monoclinic Pt2CoNi (space group C2/m) was studied in HSE06 hybrid DFT, where its calculated VBM–CBM gap equals 0.00 eV.
Within HSE12+SOC, Ba4Bi2O (space group I4/mmm) is found to have a calculated VBM–CBM gap of 0.69 eV.
Within HSE06 hybrid DFT, orthorhombic ordered Rh2Ga0.5Al0.5Sn (space group Pmmm) is found to have a calculated VBM–CBM gap of 0.00 eV.
tetragonal gallium nitride (space group P42/mnm) was studied in GGA-PBEsol, where its calculated VBM–CBM gap equals 1.87 eV. When GaN (2H, P63mc) is measured, the band gap is 3.39 eV (direct).
Within HSE06 hybrid DFT, orthorhombic NbCuZn (space group Cmcm) (same cell size and shape as NbIrZn) is found to have a calculated VBM–CBM gap of 0.00 eV.
ZrTi2S5Se (space group Cm) was studied in HSE06 hybrid DFT, where its calculated VBM–CBM gap equals 0.68 eV.
tetragonal ordered Mg0.25Zn0.75Te (space group P-4m2) was studied in GGA-PBEsol, where its calculated VBM–CBM gap equals 1.39 eV. Experimentally, Mg0.25Zn0.75Te (alloy, F-43m) has a band gap of 2.4 eV (UV-vis-NIR transmittance).
AgBiOSe (space group P4/nmm) (-3% biaxial strain in the (110) plane) was studied in MN12-SX, where its calculated VBM–CBM gap equals 1.13 eV. As measured, unstrained AgBiOSe (P4/nmm) has a band gap of 0.95 eV (powder, diffuse reflectance).
orthorhombic InSn2 (space group Pnnm) was studied in HSE06 hybrid DFT, where its calculated VBM–CBM gap equals 0.00 eV.
LuScZnIn (space group I4/mmm) was studied in SCAN+rVV10, where its calculated VBM–CBM gap equals 0.00 eV.
tetragonal Pb3SnSeTe3 (space group P4/mmm) (biaxially strained by +3% in the (001) plane) was studied in GGA-PBEsol, where its calculated VBM–CBM gap equals 0.00 eV.
Within AM05, tetragonal MgLa2TlN (space group P4/mmm) is found to have a calculated VBM–CBM gap of 0.00 eV.
rhombohedral ordered Ba0.5Sr0.5S0.5Te0.5 (space group R3m) was studied in r2SCAN meta-GGA, where its calculated VBM–CBM gap equals 1.99 eV.
Within HISS, Sr2Si3Al5 (space group P-4m2) (on the lattice of Sr2Ga3Al5) is found to have a calculated VBM–CBM gap of 0.00 eV.
Within DD-PBE0, NaBaSeF (space group P4/nmm) is found to have a calculated VBM–CBM gap of 4.57 eV.
tetragonal RuIrGeSi (space group P4mm) was studied in HSE06 hybrid DFT, where its calculated VBM–CBM gap equals 0.00 eV.
Within SG4, monoclinic Y2SiC2N6 (space group C2/m) is found to have a calculated VBM–CBM gap of 2.34 eV.
orthorhombic Al3As2Sb (space group Imm2) was studied in r2SCAN meta-GGA, where its calculated VBM–CBM gap equals 1.38 eV.
delafossite CuGaO2 (space group R-3m) was studied in HSE06 hybrid DFT, where its calculated VBM–CBM gap equals 2.43 eV. Experiment gives CuGaO2 (R-3m) a band gap of 2.55 eV (powder, optical absorption).
Within HSE06 hybrid DFT, monoclinic ordered HgGeP1.5Sb0.5 (space group C2) (same cell size and shape as Hg2Ge2P3As) is found to have a calculated VBM–CBM gap of 0.60 eV.
Cs2MoO2S2 (space group C2/c) (-1.2% biaxial strain in the (001) plane) was studied in HSE06 hybrid DFT, where its calculated VBM–CBM gap equals 3.17 eV.
rhombohedral KIrS2 (space group R3m) (+3% [0001] uniaxial strain, lateral dimensions fixed) was studied in MS0, where its calculated VBM–CBM gap equals 1.54 eV.
zincblende gallium arsenide (+2.25% shear, axes [110] and [001]) was studied in HSE06 hybrid DFT, where its calculated VBM–CBM gap equals 1.29 eV. As measured, unstrained GaAs (F-43m) has a band gap of 1.43 eV (bulk).
Within r2SCAN meta-GGA, CsNdS2 (space group P63/mmc) (-3% biaxial strain in the (0001) plane) is found to have a calculated VBM–CBM gap of 1.36 eV.